At the rVV10 level, a sheet of PtNb2Te6 (space group C2/m) (1 layer) shows an electron work function of 4.73 eV.
At the PBEsol level, the monoclinic Co₂Ag₃Al₃(010) surface (space group Cm) (7.2 Å thick) shows an electron work function of 4.17 eV.
According to r2SCAN, the tetragonal ScCr₂Ga₄(101) surface (space group I4/mmm) (3.9 Å thick) (remark: doubtful: the cell's symmetry or starting geometry may have kept it from a lower structure) has an electron work function of 4.56 eV.
At the HSEsol level, the (110) surface of NbPd2 (space group I4/mmm) (9.4 Å film) shows an electron work function of 4.82 eV.
According to optB88-vdW, the tetragonal SrPd₂Ge₂(100) surface (space group I4/mmm) (4.4 Å thick) has an electron work function of 3.81 eV.
According to r²SCAN+rVV10, the tetragonal Ba₂Au(100) surface (space group I4/mcm) (11.8 Å thick) has an electron work function of 2.35 eV.
According to r²SCAN+D3(BJ)-ATM, the tetragonal ZrRuPdGa(100) surface (space group I4̄m2) (8.4 Å thick) has an electron work function of 3.99 eV.
At the HSE06 level, the monoclinic Au₅Zn₂Al₂(110) surface (space group C2/m) (8.2 Å thick) shows an electron work function of 4.53 eV.
According to HSE06, the hexagonal CaIrSn(101̄0) surface (space group P6̄2m) (18.6 Å thick) has an electron work function of 2.95 eV.
According to r2SCAN, Cl substituting for S (3-fold site) in a sheet of ZrS3 (4.17% Cl) (remark: doubtful) has an electron work function of 5.89 eV.
At the r²SCAN+SOC level, the (101) surface of Sr3Mg2 (space group P4/mmm) (12.3 Å film) shows an electron work function of 2.84 eV.
At the HSE06 level, the (010) surface of Sc3SbSe2 (space group C2/c) (11.7 Å film) shows an electron work function of 3.63 eV.
According to HSE06, the hexagonal ThPtAl(101̄0) surface (space group P6̄2m) (12.5 Å thick) has an electron work function of 3.01 eV.
At the optB88-vdW level, a (100) film of Sc5SbSe5 (about 12 Å thick (on the ordered crystal's own axes)) shows an electron work function of 4.04 eV.
According to LDA, the hexagonal Mg₃Ga(112̄0) surface (space group P6̄m2) (6.4 Å thick) has an electron work function of 3.73 eV.
According to r²SCAN+rVV10+SOC, the hexagonal HfPdSi(101̄0) surface (space group P6̄2m) (18.9 Å thick) has an electron work function of 4.32 eV.
At the LDA level, the orthorhombic La₂Cu₂O₅(010) surface (space group Pbam) (20.8 Å thick) shows an electron work function of 4.54 eV.
According to HISS, the tetragonal MgSc₅Ir₄(110) surface (space group P4/mmm) (6.6 Å thick) has an electron work function of 4.00 eV.
At the EV93 level, the triclinic Ag₄Cu₅(001) surface (space group P1̄) (17.5 Å thick) shows an electron work function of 3.50 eV.
According to PBEsol, the orthorhombic W₂PtPd₃(110) surface (space group Pmm2) (6.8 Å thick) has an electron work function of 5.19 eV.
According to rev-vdW-DF2, the (101) surface of Ta4GeSi (space group P4/mcc) (7.9 Å film) has an electron work function of 4.34 eV.
At the r2SCAN level, the tetragonal Fe₅Co₃PtNi(110) surface (space group P4mm) (5.8 Å thick) shows an electron work function of 4.82 eV.
According to HISS, the tetragonal CoNi₄(101) surface (space group I4/m) (8.8 Å thick) (remark: doubtful: the cells may be in different spin or electronic states, so their differences needn't come from the stated change) has an electron work function of 4.01 eV.
At the PBEsol level, the monoclinic IrSi(100) surface (space group P2₁/c) (8.4 Å thick) shows an electron work function of 5.02 eV. Measurements on IrSi (Pnma) find a work function of 5.08 eV (photoemission in UHV).